Calculated properties

[r2SCAN] Ba4La2Cu4Ta2O17 (space group P4/mmm): net magnetization = 0.00 Bohr magnetons per atom
[the study of adsorption in HSE06+D4 (starting from r2SCAN's structures)] ScZr3C4 (space group Pm-3m), (100) surface (remark: on one of two sides that nearly tie): energy of adsorption of hydrogen from D4-corrected HSE06 = -1.63 eV
[r2SCAN] NaBaTeF (space group P4/nmm): net magnetization = 0.00 Bohr magnetons per atom
[r2SCAN+rVV10] PtTe (space group P42/mmc): theoretical E_gap = 0.00 eV; vs observed: PtTe (R-3m): band gap = 0 eV (a metal, no gap)
[r2SCAN+D4] Bi4Se3S3 (space group Pmc21): net magnetization = 0.00 Bohr magnetons per atom
[r2SCAN] Na2ZnGeO4 (space group Pna21): net magnetization = 0.00 Bohr magnetons per atom
[r2SCAN] Sc2Te (space group Pnma): D_calc = 5.08 g/cc, decomposition energy (negative if stable) = -7 meV atom⁻¹, energy of cohesion = 4.37 eV per atom, density of states at the Fermi level = 0.80 per eV per atom
[r2SCAN] BaTa2O6 (space group P63/mcm) (remark: without LO-TO splitting): highest Γ-point phonon frequency = 774 cm^-1
[r2SCAN] Fe15Pd44Be (space group P4/m): maximum local moment m_max = 3.57 μB, magnetisation μ0M = 0.89 T, magnitude of the spin polarization at the Fermi level = 39 %, FM stabilisation energy against the most favourable competing order = 21 meV per magnetic atom
[r2SCAN] SrAl2ThO6 (space group P4/nbm): net magnetization = 0.00 Bohr magnetons per atom
[r2SCAN] Ta3AgAl2C (space group Fd-3m): D_calc = 11.47 g/cc, energy of cohesion = 6.36 eV per atom, density of states at the Fermi level = 0.306 per eV per atom
[r2SCAN] Fe2CoAl8 (space group C2/m): mean energy for a set of vacant lattice sites = 1.26 eV